Calculated properties

Q: What does r²SCAN give for CoNiGeAs in Pmn2₁, orthorhombic?
A: The bulk modulus is 152 GPa.

Q: What does PBEsol give for BaLaZr3Os2SnS in P4/nmm?
A: The heat of formation is -0.90 eV atom⁻¹.

Task: estimate the r²SCAN result for Mg₃Pd₂₀Si₆ in Fm3̄m, cubic.
Answer: heat of formation -0.66 eV atom⁻¹

Task: estimate the r²SCAN+rVV10 result for Nb₃TeS₃ in P6₃/m, hexagonal.
Answer: computed electronic band gap 0.00 eV

Task: estimate the r²SCAN+rVV10 result for Na₃TlF₆ in P2₁/c, monoclinic.
Answer: splitting between the lowest and next conduction bands at the conduction band minimum 1.11 eV, smallest energy separation to the next band among states near the valence band maximum 0.00 eV, effective hole mass mh* along the direction of smallest mass 10.16 mₑ, energy separation between the VBM and the opposite-spin valence band edge 0.00 eV and VB1–VB2 splitting at the VBM 0.04 eV

Q: What does r²SCAN give for LiTl₅Ag₄S₁₀ in I4̄, tetragonal (temperature: 300, doping: 20)?
A: The complexity factor (n-type, 10²⁰ carriers/cm³, 300 K) is 0.5, the n-type PF_best/PF_worst at room temperature and the optimal doping for the best axis is 1.0, the complexity factor Nv*K* at a hole doping level of 10²⁰ cm⁻³ and T = 300 K is 2.1, the p-type power factor anisotropy at room temperature (best-axis peak over worst-axis value at the same doping) is 1.3 and the two-signed Seebeck coefficient at room temperature is -161 μV K⁻¹.

Q: What does r²SCAN+rVV10 give for NaBa₃PS₃Br₄ in P6₃, hexagonal?
A: The cell volume per atom is 32.6 Å³ per atom.

Q: What does r²SCANh give for orthorhombic Sb₂O₃ in Pccn, orthorhombic?
A: The computed minimum direct band gap is 3.26 eV, the computed Eg^SOC is 3.25 eV, the density is 5.67 g/cm3 and the decomposition energy ΔEd (compound minus competing phases) is 8 meV per atom.
Experiment gives it a band gap of 3.32 eV (powder, UV-Vis diffuse reflectance), an optical gap of 3.3 eV (orthorhombic) and a density of 5.67 g/cm³ (orthorhombic (valentinite), 298 K).